| compound | symmetry | system | functional | remark | result | expt. |
|---|---|---|---|---|---|---|
| beta-moly disilicide | #180 | - | DFT (LDA) | - | volume per atom 13.0 Å^3/atom | MoSi2 (I4/mmm): volume = 13.42 Å³/atom (diffraction) |
| hexagonal NdSm | #194 | - | MACE-MPA-0 (machine-learned potential) | - | volume per atom 34.8 Å^3/atom | - |
| hexagonal BeSiZr | #194 | biaxial ε∥ = -1.5%, (10-10) plane | WC | - | elastic strain energy 6.714 meV per atom; mean in-plane stress (negative in compression) -4.977 GPa | - |
| monoclinic Ni3Sn4 | #12 | uniaxial strain ∥ [010]: +0.5% | PET-MAD-S 1.6 (machine-learned potential) | - | volume per atom 17.7 Å^3/atom | unstrained Ni3Sn4 (C2/m): volume = 17.86 Å³/atom (diffraction) |
| monoclinic AlGaIn2O6 | #8 | biaxial ε∥ = -2%, (001) plane | DFT (PBEsol) | - | elastic strain energy 7.128 meV per atom; mean in-plane stress (negative in compression) -4.579 GPa | - |
| tetragonal GaN2Y | #123 | - | SevenNet-0 (machine-learned potential) | - | lowest optical phonon frequency at Γ (imaginary shown as negative) -237.9 cm⁻¹ | - |
| trigonal CGeSi2 | #156 | uniaxial strain ∥ [11-20]: +2.4%, transverse dimensions constant | DFT (PBEsol) | - | DOS near EF (about ±0.2 eV) 0.176 states/eV per atom; uniaxial stress (tension positive) 3.834 GPa | - |
| rhombohedral BBe2F2NaO3 | #155 | - | revPBE+D3(BJ) | doubtful | hole conductivity effective mass (directional harmonic mean) 2.531 m₀ | - |
| orthorhombic AgMo | #65 | - | RPBE | - | ΔEf 0.53 eV per atom | - |
| rhombohedral MoNbSe6V2 | #146 | - | PW91 | doubtful | DOS near EF (about ±0.2 eV) 0.669 states/eV per atom; spin polarization P close to the Fermi level 17.18 %; maximum site-projected spin moment 1.395 μ_B | - |
| WZrS2Te2 | P-6m2 | - | r2SCAN+D3(BJ) | - | DOS near EF (about ±0.2 eV) 0.458 states/eV per atom | - |
| Li2HgSn | F-43m | - | DFT (PBEsol) | - | density ρ 7.300 g cm⁻³; average distance from each atom to its closest neighbor 2.909 Å; cell parameter a 6.718 Å; average of the 8 shortest interatomic distances from the Li site 2.909 Å | - |
| CoNi2Si6 | I4/mmm | at 3 GPa | DFT (PBEsol) | - | DOS near EF (about ±0.2 eV) 0.143 states/eV per atom | - |
| trigonal Mo2Se3Te | #156 | uniaxial strain ∥ [0001]: -1.5% | HSE06@PBE | - | calculated electronic band gap 0.91 eV | Mo2Se3Te (alloy, P63/mmc): optical gap = 1.42 eV (1 layer, photoluminescence peak) |
| rhombohedral N2TiZr | #166 | - | rSCAN | doubtful: it includes the strain energy of another functional's geometry | ΔEf -1.91 eV per atom | - |
| CsCl-type CdGd | - | using the GdMg cell parameters | DFT (PBEsol) | doubtful | DOS near EF (about ±0.2 eV) 1.245 states/eV per atom; spin polarization P close to the Fermi level 1.09 % | - |
| tetragonal CuPt | #141 | - | vdW-DF-cx | - | DOS near EF (about ±0.2 eV) 0.788 states/eV per atom; Fermi-surface average of vF 2.858 10⁵ m/s | - |
| Cl18Hg3Pb2Si | - | 2D form | DFT (r2SCAN) | - | IP 7.85 eV | - |
| MoMnCdAl9 | P-6m2 | - | DFT (PBE) | - | density ρ 4.230 g cm⁻³; average distance from each atom to its closest neighbor 2.637 Å; cell parameter a 8.773 Å; c 2.982 Å; average of the 9 shortest interatomic distances from the Mn site 2.586 Å | - |
| tetragonal GeHfO8SiZr | #82 | uniaxial strain ∥ [100]: +0.75% | DFT (r2SCAN) | - | calculated electronic band gap 4.57 eV | - |
| monoclinic hafnium(IV) silicate (HfSiO4) | #5 | at 4 GPa | HSE06@PBE | - | calculated electronic band gap 6.90 eV | HfSiO4 (amorphous) at ambient pressure: band gap = 6.0 eV |
| tetragonal Mg3O4Zn | #123 | uniaxial strain ∥ [001]: -1.5% | DFT (LDA) | - | calculated electronic band gap 2.92 eV | - |
| NiAs-type MoN | P63/mmc | +0.75% biaxial strain in the (0001) plane | SevenNet-0 (machine-learned potential) | - | volume per atom 10.3 Å^3/atom | unstrained MoN (P63mc): volume = 10.01 Å³/atom (diffraction) |
| CdCl2-type NiCl2 | R-3m | - | PBE0 | - | calculated electronic band gap 4.76 eV | band gap = 4.7 eV |
| tetragonal GeSnTe2 | #123 | - | DFT (PBEsol) | without LO-TO splitting | highest optical phonon frequency at Γ 105 cm⁻¹ | - |
| orthorhombic AgAl | #65 | - | DFT (PBEsol) | - | density ρ 6.778 g cm⁻³; average distance from each atom to its closest neighbor 2.699 Å; cell parameter a 2.882 Å; unit cell dimension b 5.024 Å; c 4.564 Å; average of the 10 shortest interatomic distances from the Al site 2.814 Å | - |
| GeTiO4 | Cmmm | - | DFT (PBEsol) | without LO-TO splitting | highest optical phonon frequency at Γ 799 cm⁻¹ | - |
| monoclinic Mo5N6W | #12 | - | DFT (r2SCAN) | - | DOS near EF (about ±0.4 eV) 0.444 states/eV per atom | - |
| Bi3SbO7 | P-1 | - | DFT (PBE) | - | cell parameter a 6.706 Å; unit cell dimension b 7.048 Å; c 7.713 Å; density ρ 8.406 g cm⁻³; average distance from each atom to its closest neighbor 2.094 Å | a = 6.604, b = 7.015, c = 7.605 Å (295 K, synchrotron and neutron powder diffraction, on the paper's own axes) |
| monoclinic Al4As2NSb | #6 | - | DFT (PBEsol) | doubtful: it includes the strain energy of another functional's geometry | ΔEf -0.37 eV per atom | - |
| rhombohedral Bi2CaO6Sn | #148 | biaxial ε∥ = -0.75%, (0001) plane | DFT (PBE) | - | volume per atom 15.4 Å^3/atom | - |
| tetragonal HgTe2Zn | #115 | uniaxial strain ∥ [001]: -1.5% | DFT (PBE) | without LO-TO splitting | highest optical phonon frequency at Γ 161 cm⁻¹ | - |